First-principles data

crystal; space group; functional; remark; V/N [Å³/atom]; experiment
chalcopyrite CdSnAs2; -; vdW-DF2; -; 32.3; -
cubic perovskite TlMnCl3; -; r²SCAN+rVV10; -; 24.5; -
wurtzite-stannite Cu2CdGeS4; Pmn21; revTPSS; -; 19.9; volume = 19.85 Å³/atom (diffraction)
rock-salt CaS; Fm-3m; RPBE; -; 24.2; volume = 23.03 Å³/atom (diffraction)
Cs2Ag2TiS4; P42/mcm; PBE; -; 28.9; volume = 27.35 Å³/atom (153 K, diffraction)
Zr2Ag; I4/mmm; r²SCAN-L; -; 21.5; volume = 21.08 Å³/atom (diffraction)
B2 RuGa; Pm-3m; r²SCAN0; -; 13.2; volume = 13.64 Å³/atom (diffraction)
fluorite CaF2; -; rVV10; -; 13.6; volume = 13.59 Å³/atom (298 K, diffraction)
LiCu3TiS4; P-43m; r²SCAN; -; 18.2; -
orthopyroxene MnGeO3; -; HSE06+D3; D3 may have made this false; 12.0; volume = 12.07 Å³/atom (diffraction)
MgIn2S4; Imma; SCAN; -; 22.1; MgIn2S4 (Fd-3m): volume = 21.80 Å³/atom (diffraction)
CeTe3; Cmcm; AM05; -; 31.1; CeTe3 (Ama2): volume = 31.13 Å³/atom (diffraction)
TiMn2 Laves phase; -; HSE06; -; 16.7; volume = 13.38 Å³/atom (diffraction)
InBr; Cmcm; PBE+D3; -; 31.6; volume = 32.67 Å³/atom (diffraction)
defect chalcopyrite HgIn2Te4; -; HSEsol; -; 34.4; volume = 33.81 Å³/atom (diffraction)
Cd2Re2O7; Fd-3m; PBE0; -; 12.1; volume = 12.13 Å³/atom (diffraction)
Sr(OH)2; Pnma; revPBE; it relaxed far from the starting structure; 14.2; -
2H-SnS2; P-3m1; HSE06+D3; -; 21.8; -
KY(TeO3)2; Pnma; revPBE+D3; -; 17.3; volume = 17.39 Å³/atom (298 K, diffraction)
scheelite ZrGeO4; -; r²SCAN; -; 10.5; volume = 10.41 Å³/atom (diffraction)
D024 HfPd3; P6_3/mmc; MACE-MPA-0 (a learned potential that was trained on PBE), at its own relaxed structure and not DFT's; -; 16.2; volume = 15.57 Å³/atom (diffraction)
TaV2 Laves phase; Fd-3m; r²SCAN+D4; -; 14.8; volume = 15.29 Å³/atom (diffraction)
cubic GeTe; Fm-3m; revPBE+D3; -; 25.4; volume = 27.16 Å³/atom (diffraction)
Na2SrGeS4; R3c; OFR2; -; 22.7; volume = 23.15 Å³/atom (296 K, diffraction)
α-GeSe; Pnma; HSE06+D3; D3 may have made this false; 23.2; volume = 22.57 Å³/atom (diffraction)
tetragonal Mo5Si3; I4/mcm; vdW-DF-cx; -; 14.2; volume = 14.17 Å³/atom (diffraction)
rhombohedral CsGeBr3; R3m; r²SCAN+D3; -; 35.4; -
Ba2TbNbO6; I4/m; r²SCAN+rVV10; -; 15.1; volume = 15.19 Å³/atom (diffraction)
rock salt MnO; -; RPBE; -; 11.3; volume = 10.99 Å³/atom (diffraction)
Zr2Ga; I4/mcm; rVV10; -; 20.8; volume = 20.39 Å³/atom (diffraction)
ε-FeSi; P213; B3LYP; -; 11.7; -
CsLu7Se11; Cmce; r²SCAN0; -; 28.7; volume = 28.19 Å³/atom (293 K, diffraction)